DFT results

Crystal, Symmetry, System, Theory, Remark, Result, observed
Ti4Ir7Co, C2/m, -, PBEsol, -, density of states N(E) averaged over approximately EF ± 0.4 eV 1.233 states/eV per atom, -
trigonal MgCdZnSe₃, P3m1, -, PBEsol, -, lowest ω_opt(Γ) (< 0 if imaginary) 33.33 cm-1, -
KLaTi2O6, Amm2, -, r2SCAN+rVV10, -, CBM effective mass 1.00 m0, -
tetragonal CaMn₄O₉, P4/n, -, PBE+U, -, magnetization M 0.86 μ_B/atom, -
tetragonal PbSrNb₂O₆, P4/mmm, -, PBE, -, density of states N(E) averaged over approximately EF ± 0.2 eV 0.324 states/eV per atom, -
Sb2Se2Te, -, "sheet, -1.5% biaxial strain in its plane", PBEsol, doubtful, ionisation energy 5.30 eV, -
orthorhombic ordered CdS₀.₅Se₀.₅, Pmn2₁, +2.4% shear strain between [100] and [010], PET-MAD-S 1.6 (machine-learned potential), -, strain energy 0.749 meV/atom; τ 0.358 GPa, -
ZnWF6, R-3, -, PBEsol, -, crystallographic density Dx 5.763 g cm⁻³; mean distance to the closest neighbouring atom 1.972 Å; unit-cell parameter a 5.058 Å; lattice parameter c 14.17 Å; average nearest-neighbor distance at the 6-coordinate W site 1.963 Å, -
3R-silver indium oxide, -, "-3.6% biaxial strain in the (10-10) plane, other dimensions held", PET-OMAD-S (machine-learned potential), -, strain energy 42.97 meV/atom; mean biaxial stress (tension positive) -14.30 GPa, -
orthorhombic KAlSTe, Pmm2, -, PBE, -, density of states N(E) averaged over approximately EF ± 0.2 eV 0.039 states/eV per atom, -
NbTi3O8, Pmm2, -, MACE-MPA-0 (machine-learned potential), -, compression modulus 98 GPa, -
hexagonal gallium monophosphide, P6₃/mmc, at 3 GPa, rev-vdW-DF2, -, mean atomic volume 21.7 Å³/atom, GaP (F-43m) at ambient pressure: volume 20.24 Å³/atom (diffraction)
rhombohedral ordered In₀.₅Ga₀.₅N, R-3m, at 4 GPa, GFN1-xTB (tight binding), without LO-TO splitting, highest-frequency Γ mode without LO–TO splitting 377 cm-1, -
monoclinic In₂Al₂S₅O, C2, -, HSE06@PBE, -, computed E_gap 1.70 eV, -
trigonal HfSeTe, P3m1, -3% uniaxial strain along [1-100], PBE+D3(BJ), -, unit-cell parameter a 3.713 Å; lattice parameter c 6.415 Å; crystallographic density Dx 8.206 g cm⁻³; mean distance to the closest neighbouring atom 2.713 Å; d_min(Te–first shell) 2.860 Å; maximum first-shell bond length around tellurium 2.882 Å, -
CaYb, Pmmn, -1.5% uniaxial strain along [100], PBEsol, -, mean atomic volume 38.7 Å³/atom, -
orthorhombic nickel monosilicide, Pmmn, +3.6% biaxial strain in the (010) plane, LDA, -, lowest ω_opt(Γ) (< 0 if imaginary) 180.0 cm-1, -
In2GaSb3, I-4m2, -, PET-MAD-S 1.6 (machine-learned potential), -, lowest ω_opt(Γ) (< 0 if imaginary) 46.21 cm-1, -
8H-SiC, P63mc, -, LDA, -, hole effective mass mh* harmonically averaged over directions 0.642 m0, "SiC (6H, P63mc): hole mass 1 m_e (single overall value)"
orthorhombic SnMoO₅, Amm2, at 15 GPa, LDA, doubtful, density of states N(E) averaged over approximately EF ± 0.2 eV 0.166 states/eV per atom, -
monoclinic ordered WSi₀.₅Ge₁.₅, Cm, -, PBEsol, -, average nearest-neighbor distance at the 4-coordinate W site 2.545 Å, -
tetragonal Sr₂ScNbO₆, I4/m, +1.5% uniaxial strain along [100], WC, -, strain energy 1.954 meV/atom; longitudinal stress in uniaxial tension (+) or compression (−) 3.193 GPa, -
AgPd2Sn, F-43m, -, SCAN, -, ΔEf -0.26 eV per atom, -
tetragonal ordered AgAl₀.₅Ga₀.₅S₂, I-4, -, r²SCAN, -, ΔEf -0.78 eV per atom, -